Computed values

When Pt₁₀Tl₂AsP (Pmmm, orthorhombic) (-2.4% axial strain along [100] at fixed cross-section) is calculated with PET-OMAD-S (machine-learned potential), the energy relative to the unstrained cell is 8.055 meV/atom and the uniaxial stress, positive in tension is -6.809 GPa. When GeV3C3Sn (Pmm2) is calculated with GGA-PBEsol, the volume is 14.3 Å³ per atom. We ran GGA-PBE on ordered Sn₀.₅Ge₀.₂₅Si₀.₂₅ (Pmm2, orthorhombic) (+3% biaxial strain in (001), no Poisson relaxation) (remark: doubtful) and found that its density of states within about 0.2 eV of the Fermi level is 0.076 states/eV per atom. We ran GGA-PBE on K₃ErI₆ (Fm3̄m, cubic) and found that its lattice constant a is 12.72 Å, its density is 3.374 g/cm³ and its mean distance to the nearest neighbour is 3.345 Å. When MgZn₃S₃Se (R3m, rhombohedral) (+1% [11̄00] uniaxial strain) is calculated with PBE+D3(BJ), the hole mass (harmonic mean over directions) is 0.396 m_e. Experiment gives Ga0.75Al0.25As (alloy, F-43m) a band gap of 1.81 eV (film, 300 K, direct, reflectivity). When ordered Ga₀.₇₅Al₀.₂₅As (Amm2, orthorhombic) (-3% [001] uniaxial strain) is calculated with HSE06@PBE, the theoretical smallest direct gap is 1.031 eV. When In₃GaSe₃S (P3m1, trigonal) (biaxially strained by +2% in the (0001) plane) is calculated with r2SCAN+rVV10, the theoretical band gap is 0.47 eV. Experiment gives unstrained SnO2 (P42/mnm) a volume of 11.92 Å³/atom (diffraction). We ran GGA-PBEsol on rutile SnO2 (P42/mnm) (+1.2% biaxial strain in the (110) plane) and found that its volume is 12.4 Å³ per atom. We ran GLLB-SC on anti-Ruddlesden-Popper Ca4Sb2O (I4/mmm) (+1.6% biaxial strain in the (001) plane, other dimensions held) and found that its hole mass (harmonic mean over directions) is 0.397 m_e. We ran GGA-PBEsol on PdNiGeSi (Pm, monoclinic) and found that its volume is 13.8 Å³ per atom. We ran GGA-PBEsol on Mg₂Pt (P6₂22, hexagonal) (biaxially strained by +2% in the (101̄0) plane) and found that its volume is 19.1 Å³ per atom. When a sheet of PdTa2S4Se2 (+2% biaxial strain in its plane) is calculated with PET-OMAD-S (machine-learned potential), the energy relative to the unstrained cell is 8.366 meV/atom and the mean in-plane stress, positive in tension is 1.951 N/m. When WMo2 (Fmmm) is calculated with PET-MAD-S 1.6 (machine-learned potential), the bulk modulus is 193 GPa. When PbHfO2S (P4/mmm) is calculated with optB88-vdW, the volume is 17.5 Å³ per atom. We ran SevenNet-l3i5 (machine-learned potential) on HfTa₅Ti₄Si₆ (Amm2, orthorhombic) and found that its volume is 15.8 Å³ per atom. When YGa₄N₅ (Immm, orthorhombic) is calculated with GGA-PBE, the volume is 10.9 Å³ per atom.